Formula & Space group & Method & Result & expt. \\
\hline
Ni$_3$Cm$_4$O$_9$ & C2/m & r2SCAN meta-GGA & bulk modulus K 138 GPa & - \\
KCdSb & P6$_3$/mmc & DFT (PBE) & E$_f$ -0.41 eV atom⁻¹ & - \\
NaLuW$_2$O$_8$ & P2 & HSE06 hybrid DFT & calculated direct gap E$_g$^dir 5.08 eV & - \\
Ba$_2$(CO$_3$)(TeO$_3$) & P$\bar{1}$ & r2SCAN meta-GGA & cell volume per atom 17.1 A^3/atom & - \\
Lu$_2$Bi$_2$Hf$_3$S$_{12}$ & C2/m & r2SCAN+rVV10 & total magnetic moment per atom 0.00 μ_B/atom & - \\
Cs2NiSb2 & Pnma & r2SCAN meta-GGA & total magnetic moment per atom 0.00 μ_B/atom & - \\
RbBeAuS$_2$ & Fmmm & HSEsol & E$_f$ -0.93 eV atom⁻¹ & - \\
TlTaCl$_6$ & P312 & DFT (PBE) & total magnetic moment per atom 0.00 μ_B/atom & - \\
Sr$_3$Sn$_5$ & Cmcm & DFT (PBE) & cell volume per atom 32.1 A^3/atom & volume = 30.90 Å³/atom (diffraction) \\
Li$_2$EuBe$_2$Ge$_2$ & R$\bar{3}$m & r2SCAN+rVV10, quasi-harmonic to first order & mean linear thermal expansion coefficient at 300 K from r2SCAN 14.8 ppm/°C; linear thermal expansivity α averaged from 300 K to 1000 K using the r2SCAN meta-GGA 16.4 ppm/°C; average Grüneisen parameter at 300 K (r2SCAN) 1.07; thermal pressure coefficient αK_T at 300 K calculated with r²SCAN 2.29 MPa/K & - \\
Li$_2$GdPb$_6$ & F$\bar{4}$3m & r2SCAN meta-GGA & total magnetic moment per atom 0.00 μ_B/atom & - \\
PbAl$_2$Te$_4$ & Cccm & HSE06 with spin-orbit coupling & calculated band gap 1.39 eV & - \\
CaNiMnO$_5$ & P$\bar{1}$ & r2SCAN+U & total magnetic moment per atom 0.00 μ_B/atom & - \\
Ti2Ni2Sn & P4/mbm & r2SCAN meta-GGA & G-modulus 73 GPa; Young's modulus of elasticity 189 GPa & - \\
AlSbO4 & I41md & DFT (PBE) & E$_f$ -2.03 eV atom⁻¹ & - \\
Ti$_{2}$KF$_{7}$ & Fmmm, orthorhombic & r2SCAN+U & calculated direct gap E$_g$^dir 1.31 eV & - \\
Sr$_7$Fe$_2$O$_{10}$ & R$\bar{3}$m & r2SCAN meta-GGA & max. atomic moment 3.54 Bohr magnetons; saturation magnetisation μ_0M_s 0.00 T; energy by which FM order is favored over the best competing order -147 meV per magnetic atom & - \\
NaLi$_2$Zn$_3$P$_3$ & R3m & r2SCAN+rVV10 & total magnetic moment per atom 0.00 μ_B/atom & - \\
Cu$_2$SnBr$_6$ & P$\bar{1}$ & G0W0 from r2SCAN, before the exciton & calculated G0W0 band gap without excitonic effects 0.41 eV & - \\
defect chalcopyrite ZnAl$_2$Te$_4$ & - & DD-r2SCANH with spin-orbit coupling & excess of the smallest direct bandgap over the fundamental bandgap at the DD-r2SCANH level 0.15 eV & - \\
BaAs$_2$ & Pc & r2SCAN+rVV10 & mass density 5.40 g/cm^3; formation energy ΔE$_{cp}$ relative to the most competing phases -3 meV atom⁻¹; cohesive energy of the solid 3.77 eV atom⁻¹ & - \\
Mg2Zr4VN8 & I4/mmm & r2SCAN meta-GGA & mass density 5.44 g/cm^3; formation energy ΔE$_{cp}$ relative to the most competing phases 86 meV atom⁻¹; cohesive energy of the solid 6.13 eV atom⁻¹; DOS(E$_F$) 0.15 per eV per atom & - \\
V$_3$PTe$_3$ & P6$_3$/m & r2SCAN meta-GGA & total magnetic moment per atom 0.00 μ_B/atom & - \\
Sr$_2$GeO$_4$ & Fddd & DFT (PBE) & cell volume per atom 16.5 A^3/atom & - \\